Computed values

Compound  Symmetry  Case  Theory  Remark  Result  experimental value
Zr2Si (dizirconium silicide)  I4/mcm  zinc replacing zirconium, sublattice concentration 1/16  OFR2  -  electronic DOS in a window of about ±0.4 eV centered on the Fermi energy 0.649 states/eV per atom  -
MgTiIrPt  I-4m2  (1 0 0) surface plane, 10.3 Å thin film  GGA-PBEsol  -  electronic DOS in a window of about ±0.2 eV centered on the Fermi energy 0.774 states/eV per atom  -
La3Pt4  R-3  Y substituting for La, 1 in 12  GGA-PBEsol  -  ΔE_sub -0.2 eV  -
Zr3FeCu  C2/m  (100) surface, 3.9 Å film  PET-OMat-S (machine-learned potential)  doubtful  surface energy γ 1.5 J m-2  -
Sc2ZrAl5  I4/mmm  (100) surface, 8.2 Å film  SevenNet-0 (machine-learned potential)  -  surface energy γ 1.3 J m-2  -
Ta5W  Cmmm  (1 0 0) surface plane, 13.8 Å thin film  r2SCAN meta-GGA  -  average distance from each atom to its closest neighbor 2.780 Å; vertical distance between the film's topmost and bottommost nuclei 11.51 Å; shortest nearest-neighbor distance 2.719 Å  -
Au3Ag7  C2/m  (1 1 0) surface plane, 7.8 Å thin film  HSE06 hybrid DFT  doubtful: it includes the strain energy of another functional's geometry  surface energy γ 0.9 J m-2  -
Tl2CO3  C2/m  neutral O interstitial, 36-atom cell, from the pure elements  WC  doubtful: it includes the strain energy of another functional's geometry  E_f 0.3 eV  -
Li4NbFe3O12  P2  manganese replacing iron (site 2 of 3), sublattice concentration 1/6  HSE06 hybrid DFT  not the ground state  calculated gap between the highest occupied and lowest unoccupied levels 0.429 eV; net spin magnetisation per cell 19 Bohr magnetons; maximum atom-resolved spin moment 2.918 Bohr magnetons  -
Ag2CuPTe4  I-4  neutral Ag vacancy (site 2 of 2), 32-atom cell  GGA-PBEsol  -  calculated gap between the highest occupied and lowest unoccupied levels 0.000 eV  -
Ba2ThCu2Se5  C2/m  (0 1 0) surface plane, 6.3 Å thin film  r2SCAN meta-GGA  -  VBM depth below vacuum 3.7 eV  -
Mg2InSbO6  R3  -  GGA-PBEsol  -  B0 156 GPa  -
MgSnN2 (magnesium tin nitride)  I-42d  (1 1 0) surface plane, 3.4 Å thin film  HSE06 hybrid DFT  -  calculated electronic band gap 2.2 eV  bulk MgSnN2 (alloy, Fm-3m): band gap = 2.3 eV
α-TiPd  -  (1 0 0) surface plane, 6.8 Å thin film  GGA-PBEsol  -  electronic DOS in a window of about ±0.2 eV centered on the Fermi energy 1.638 states/eV per atom  -
MgPt3  Pm-3m  (1 1 1) surface plane, 11.3 Å thin film  DFT-LDA  -  electronic DOS in a window of about ±0.2 eV centered on the Fermi energy 0.928 states/eV per atom  -
LiAg2SbSe4  I-4  -  PBEsol0  doubtful  calculated widest gap in the density of states around EF 1.777 eV  -